{"formula": "Ge2BiSbTe5", "sg": "Cm", "case": "(010) surface, 6.0 Å film", "xc": "DFT (PBEsol)", "electron affinity [eV]": 3.87}
{"formula": "Ga3AlP2As2", "sg": "R3m", "case": "(11-20) surface, 3.9 Å film", "xc": "r2SCAN meta-GGA", "electron affinity [eV]": 3.69}
{"formula": "2H-WTe₂", "sg": "P6₃/mmc, hexagonal", "case": "nanosheet, 1 ML", "xc": "DFT-LDA", "electron affinity [eV]": 3.73}
{"formula": "ZnBe₃S₂Se₂", "sg": "R3m, rhombohedral", "case": "(112̄0)-oriented surface, 9.0 Å slab", "xc": "WC", "electron affinity [eV]": 3.90}
{"formula": "Ca2SnO4", "sg": "Pbam", "case": "(010) surface, 14.5 Å film", "xc": "DFT (PBEsol)", "electron affinity [eV]": 2.41}
{"formula": "SiSn", "sg": "P63/mmc", "case": "(0001) surface, 6.9 Å film, hydrogen-capped", "xc": "HSE06@PBE", "electron affinity [eV]": 3.65}
{"formula": "Si₃H", "case": "nanosheet, outermost H replaced by Cl", "xc": "DFT (PBE)", "electron affinity [eV]": 4.81}
{"formula": "GeBi₂Te₄", "sg": "R3̄m, rhombohedral", "case": "nanosheet, 2 monolayers", "xc": "r2SCAN+rVV10", "electron affinity [eV]": 4.18}
{"formula": "alpha-AlH₃", "case": "(112̄0)-oriented surface, 8.8 Å slab", "xc": "DFT (PBEsol)", "electron affinity [eV]": 4.35}
{"formula": "wurtzite GaN", "sg": "P6₃mc, hexagonal", "case": "(101̄0)-oriented surface, 13.8 Å slab", "xc": "HSE06@PBE", "electron affinity [eV]": 3.65, "expt.": "electron affinity = 4.06 eV ((10-10) face, scanning tunnelling spectroscopy in vacuum)"}
{"formula": "ZnBaAsF", "sg": "P4/nmm, tetragonal", "case": "(100)-oriented surface, 8.4 Å slab", "xc": "DFT-LDA", "electron affinity [eV]": 2.88}
{"formula": "Sn₂Pb₃SSe₄", "sg": "R3m, rhombohedral", "case": "(112̄0)-oriented surface, 6.4 Å slab", "xc": "DFT (PBEsol)", "electron affinity [eV]": 4.04}